Simulation summary

zinc-blende cadmium telluride, under biaxial strain of +2% in the (111) plane | PET-MAD-S 1.6+D3(BJ) (machine-learned potential) | energy relative to the unstrained cell 5.399 meV/atom | mean in-plane stress, positive in tension 1.280 GPa
rhombohedral HfTi₄C₂N₃ (R3m, No. 160), under biaxial strain of +0.5% in the (0001) plane | GGA-PBEsol | calculated band gap 0.0 eV
CoI2 (P-3m1), at 2 GPa | LDA (VWN) | magnetic moment 0.3 μB per atom
tetragonal Ge₂SiN₄ (I4̄2d, No. 122) | GGA-PBEsol | volume 11 Å³ per atom
kesterite CNTSe, under biaxial strain of +0.5% in the (110) plane | GGA-PBEsol | lattice constant a 5.536 Å | lattice constant c 11.25 Å | density 5.977 g/cm³ | mean distance to the nearest neighbour 2.355 Å | shortest distance from Sn to its first shell of neighbours 2.614 Å | longest distance from Sn to its first shell of neighbours 2.621 Å; vs expt.: unstrained Cu2NiSnSe4 (I-4): a = 5.665, c = 11.34 Å (powder X-ray diffraction)
antifluorite Li2Te (Fm-3m), at 1.5 GPa | HSE06@PBE | calculated band gap 3.1 eV
hafnium disulphide, nanosheet, +1% uniaxial strain along the shortest lattice vector | GGA-PBEsol | mean distance to the nearest neighbour 2.524 Å | height between the outermost atoms 2.875 Å | shortest distance from Hf to its first shell of neighbours 2.524 Å | longest distance from Hf to its first shell of neighbours 2.533 Å | transverse strain in the plane -0.188 %
rhombohedral BaYbPBr (R3m, No. 160), uniaxial [0001] strain of -2.4% | PET-OMat-S (machine-learned potential) (remark: doubtful: it relaxed to a cell whose proportions differ from the given one's by over 8%) | volume 29 Å³ per atom
orthorhombic Fe₂CoNi (Pmmm, No. 47) | GGA-PBE | density of states within about 0.2 eV of the Fermi level 1.041 states/eV per atom | mean Fermi velocity 2.922 10⁵ m/s | spin polarisation near the Fermi level -41.63 % | largest spin moment on one atom 2.506 μB
Fe6CoNi (Amm2), -0.5% biaxial strain in the (001) plane | vdW-DF | magnetic moment 2.2 μB per atom
orthorhombic TiTa₂NbO₈ (Imm2, No. 44) | GGA-PBEsol | volume 11 Å³ per atom
HfO2 (P42/nmc) | GGA-PBEsol | calculated smallest direct gap 4.676 eV; vs expt.: HfO2 (phase not stated): smallest direct gap 5.9 eV
Pb₃SO₆, nanosheet | GGA-PBEsol | ionization energy 6.0 eV
rhombohedral Hf₂Zr₂CN₃ (R3̄m, No. 166) | GGA-PBE | formation energy -1.6 eV per atom
Ti3C2Ge (P63/mmc) | r²SCAN | volume 12 Å³ per atom
orthorhombic titanium monosilicide (Cmmm, No. 65), uniaxial [001] strain of +0.8% | GGA-PBEsol | lowest optical phonon at the zone centre (negative if imaginary) 142.8 cm⁻¹